Computed values

When the CoNiGe(10-10) surface (No. 189) (film 22.8 angstroms in thickness) is calculated with DFT (r2SCAN), the magnetic moment per atom is 0.40 μ_B/atom.
When the YZr₂N₃(001) surface (No. 139) (film 20.9 angstroms in thickness) is calculated with DFT-PBEsol, the work function Φ is 2.39 eV.
We ran optPBE-vdW on the Co₂ZnSn₄(10-11) surface (No. 166) (film 10.8 angstroms in thickness) and found that its near-Fermi-level density of states (DOS, window half-width ≈ 0.2 eV) is 0.720 states/eV per atom.
We ran hybrid DFT (HSE06) on Cl at the O position (Cl(O)) (next to 1 Hf and 1 Zr) in Ba₃Hf₂ZrO₉ (No. 164) (substitution level 1/18) and found that its calculated maximum gap around the Fermi energy is 4.569 eV and its calculated HOMO-LUMO energy gap ΔEHL is 0.000 eV.
We ran hybrid DFT (HSE06) on the (100) surface of Sr2Pt2In (C2/c) (9.9 Å film) and found that its work function Φ is 2.79 eV.
When P at the Si position (P(Si)) (next to 4 Sn) in ordered Si₀.₅Sn₀.₅ (No. 164) (25% P-doped) is calculated with DFT-PBEsol, the calculated HOMO-LUMO energy gap ΔEHL is 0.000 eV.
We ran PET-OMat-S (machine-learned potential) on P substituting for N (5-fold site) in Mg3BN3 (P63/mmc) (1 in 24) and found that its ΔE_sub is 2.38 eV.
We ran DFT-PBEsol on a (111)-oriented slab of Rh₃Ga (thickness of about 13 Å, with substitution of the outermost Ga by Pt) and found that its calculated E_gap is 0.00 eV.
We ran OFR2 on Ba₃SrTa₂O₉ (No. 164) and found that its V/N is 15.4 Å^3/atom. In experiments on Ba3SrTa2O9 (P63/mmc), the volume is 16.34 Å³/atom (diffraction).
When the neutral Au vacancy (V(Au)) (5-fold site) in Y₂Au₃AgGa₄ (No. 115) (30 atoms per supercell, pure elements as reference) is calculated with hybrid DFT (HSE06) (remark: doubtful: it includes the strain energy of another functional's geometry), the formation energy E_f is 1.26 eV.
When H at the N position (H(N)) (next to 5 Sc and 1 Ti) in Sc₃TiN₄ (No. 65) (substitution level 1/16) is calculated with DFT (r2SCAN), the a-axis length is 6.267 Å, the cell length b is 8.860 Å, the lattice constant c is 3.121 Å, the average bond length at the dopant site (6 nearest neighbors) is 2.319 Å and the ΔV/V (per-atom volumes) is 0.358 %.
We ran DFT-PBEsol on Cs₄AgAuBi₂ (No. 12) and found that its calculated E_gap is 0.91 eV.
We ran vdW-DF2 on the neutral Al vacancy (V(Al)) (6-fold site) in Ir₂Cu₃Al₃ (No. 156) (32 atoms/cell) and found that its near-Fermi-level density of states (DOS, window half-width ≈ 0.4 eV) is 0.350 states/eV per atom.
We ran DFT (r2SCAN) on a neutral Ga antisite on the Sc site (Ga(Sc)) in Sc₃FeGa₃Sn₂ (No. 189) (27 atoms/cell) (remark: doubtful: the result may have an error that comes from the set-up or the analysis) and found that its average outward displacement of the defect's nearest neighbors is 0.008 Å.
When the neutral In vacancy (V(In)) (site 2 of 4) in In₂AlN₃ (No. 156) (36 atoms per supercell, pure elements as reference) is calculated with PET-OMat-S (machine-learned potential), the formation energy E_f is 5.80 eV.
We ran DFT-PBEsol on the Sc₄Ir₂Rh(0001) surface (No. 166) (film 21.9 angstroms in thickness) and found that its surface energy γ is 1.17 J m-2.
When the CaLa₄Au₅(101) surface (No. 123) (film 10.8 angstroms in thickness) is calculated with DFT (LDA), the work function Φ is 3.54 eV.
We ran DFT-PBEsol on Y₂AgSe (No. 63) and found that its near-Fermi-level density of states (DOS, window half-width ≈ 0.2 eV) is 0.535 states/eV per atom, its shear modulus (VRH average) is 31.58 GPa, its isotropic Young's modulus in the Voigt–Reuss–Hill (VRH) scheme is 83.58 GPa, its Poisson's ratio from the Hill-averaged bulk and shear moduli is 0.323, its vL (polycrystal) is 4.343 km s⁻¹ and its transverse wave speed cT in a polycrystalline solid is 2.220 km s⁻¹.
We ran DFT (r2SCAN) on Br at the C position (Br(C)) in Mo₂GaC MAX phase (substitution level 1/8) and found that its a-axis length is 3.106 Å, its lattice constant c is 13.24 Å, its average bond length at the dopant site (6 nearest neighbors) is 2.563 Å and its ΔV/V (per-atom volumes) is 4.431 %.
When In₆NP₅ (No. 156) is calculated with r2SCANh, the calculated maximum gap around the Fermi energy is 0.224 eV and the calculated HOMO-LUMO energy gap ΔEHL is 0.224 eV.
When the AgInSn(11-20) surface (No. 160) (film 5.0 angstroms in thickness) is calculated with hybrid DFT (HSE06), the work function Φ is 4.01 eV.
When Sr at the La position (Sr(La)) in La₂Au₂Ga (No. 127) (substitution level 1/12) is calculated with hybrid DFT (HSE06), the near-Fermi-level density of states (DOS, window half-width ≈ 0.4 eV) is 0.583 states/eV per atom.
When the Na₄UO₅(001) surface (No. 87) (film 4.6 angstroms in thickness) is calculated with DFT-PBEsol, the E_vac − E_VBM is 4.34 eV.
We ran EV93 on the ZrS₂(100) surface (No. 11) (film 4.8 angstroms in thickness) and found that its E_vac − E_VBM is 5.65 eV. In the lab, ZrS2 (P-3m1) shows an ionisation energy of 6.9 eV (single crystal, (001) face, photoemission threshold).